Simulation summary

sodium manganese trifluoride (NaMnF$_3$) (Pnma) | r2SCAN+U | cell parameter a: 5.756 Å | lattice constant b: 7.968 Å | c lattice constant: 5.506 Å; vs observed: a = 5.747, b = 8.004, c = 5.548 Å (diffraction, on the paper's own axes)
BaZnF4 (Cmc21) | r2SCAN0, Reuss's bound, as under hydrostatic pressure | B$_0$: 60 GPa
tetragonal CsAuCl3 perovskite (I4/mmm), on the r2SCAN+rVV10 structure | HSE06 with spin-orbit coupling | calculated E$_g$^dir: 1.01 eV
C15 YIr$_2$ (Fd$\bar{3}$m) | MACE-MPA-0 (a learned potential that was trained on PBE), at its own relaxed structure and not DFT's | formation energy: -0.80 eV atom⁻¹; vs observed: formation enthalpy -178.2 kJ/mol, or -0.6156 eV/atom (powder, direct synthesis calorimetry at 1473 K)
tetragonal TlInTe2 (I4/mcm) | vdW-DF2 | sound velocity, longitudinal: 2.22 km s⁻¹ | S-wave velocity V$_S$: 1.20 km s⁻¹ | Θ$_D$: 116 K; vs observed: Debye temperature 148 K (TlSe type)
quicklime (CaO) | DFT-PBE | formation energy: -2.96 eV atom⁻¹; vs observed: formation enthalpy -151.9 kcal/mol, or -3.294 eV/atom (cubic)
MgCu$_2$ Laves phase | LAK | formation energy: -0.10 eV atom⁻¹; vs observed: formation enthalpy -38.09 kJ/mol (calorimetry)
B1 potassium iodide, after r2SCAN+rVV10 structural relaxation | DFT-r2SCAN | high-frequency dielectric constant: 2.78; vs observed: electronic permittivity 2.68 (low temperature)
Mo1 O7 Se1 Zn2 (P2$_1$) | B3LYP (remark: it relaxed far from the starting structure) | cell parameter a: 5.297 Å | lattice constant b: 9.262 Å | c lattice constant: 7.389 Å | lattice angle β: 92.20 °
cubic Laves phase ZrMo$_2$ | vdW-DF-cx | polycrystalline shear modulus G: 59.8 GPa | isotropic Young's modulus: 163 GPa | Poisson's ratio of a randomly oriented polycrystal: 0.365 | elastic tensor component C$_{11}$: 271 GPa | elastic tensor component C$_{12}$: 168 GPa | elastic tensor component C$_{13}$: 168 GPa; vs observed: shear modulus 66.1 GPa (C15 Laves, polycrystal, corrected for porosity, sample contains 5% Mo, pulse-echo ultrasound)
L12-ordered Fe$_3$Pt | DFT-PBE | spin contribution to the Fe magnetic moment: 2.75 μB; vs observed: ordered moment 2.7 μB (for Fe)
A15 Nb$_3$Pb | DFT-PBEsol | formation energy: 0.07 eV atom⁻¹; vs observed: formation enthalpy -41.6 kJ/mol (high-temperature direct synthesis calorimetry)
rock-salt silver(I) chloride | DFT-PBEsol | cell parameter a: 5.448 Å; vs observed: a = 5.549 Å (chlorargyrite, rock salt, 299 K, X-ray diffraction)
ReSi (P213) | BEEF-vdW | cell parameter a: 4.794 Å; vs observed: a = 4.775 Å (FeSi type)
tetragonal zircon BiVO4 (I41/amd) | DFT-r2SCAN | cell parameter a: 7.308 Å | c lattice constant: 6.440 Å; vs observed: a = 7.305, c = 6.463 Å (300 K, synchrotron powder XRD)
Ce7Ni3 (P63mc) | r2SCAN+D4 | cell parameter a: 9.608 Å | c lattice constant: 6.085 Å
NH4Cl (P-43m) | revTPSS | cell parameter a: 3.864 Å
B19 TiPt (Pmma) | DFT (LDA) | spin contribution to the Ti magnetic moment: 0.00 μB
Au2 Nb1 (P6/mmm) | vdW-DF-cx | cell parameter a: 4.631 Å | c lattice constant: 2.733 Å; vs observed: a = 4.61, c = 2.72 Å (diffraction)
Bi1 Er1 O9 W2 (Pnma) | PBE0 (remark: 4f levels left out) | calculated bandgap: 4.99 eV
lithium trivanadate (LiV$_3$O$_8$) (P2$_1$/m) | r2SCAN0 | calculated E$_g$^dir: 4.46 eV
inverse spinel NFO (Imma) | DFT-r2SCAN | calculated bandgap: 0.69 eV
LiCaAlF6 (P-31c) | rVV10 | B$_0$: 73 GPa
K2Au2SnS4 (P-1) | PBE0 (remark: it relaxed far from the starting structure) | calculated bandgap: 3.83 eV; vs observed: band gap 2.75 eV (triclinic)